Simulation summary

## rock-salt cesium fluoride in Fm-3m
PET-OMAD-S (machine-learned potential) results
volume: 26.3 Å³ per atom
experimental value: volume = 27.11 Å³/atom (diffraction)

## wurtzite zinc oxide, +1.6% biaxial strain in the (0001) plane
GLLB-SC results
harmonic average of the effective mass of holes over crystal directions: 0.691 m_0
experimental value: unstrained ZnO (wurtzite, P63mc): hole mass = 0.59 m_e

## Cd2HgS3 in I-4m2
GGA-PBEsol results
lowest Γ-point phonon frequency excluding acoustic modes (imaginary reported as negative): 32.49 cm⁻¹
mean phonon thermal conductivity κ_ph at a temperature of 300 K: 2.110 W/(m K)
κ_lat ⊥ c at 300 K: 2.528 W/(m K)
directionally averaged lattice thermal conductivity at 300 K without isotope scattering: 2.142 W/(m K)

## ZrAl3 in Pm-3m, on the lattice of ZrIr3
TPSS results
density of states N(E) averaged over approximately E_F ± 0.2 eV: 0.403 states/eV per atom
avg. Fermi velocity v_F: 7.855 10⁵ m/s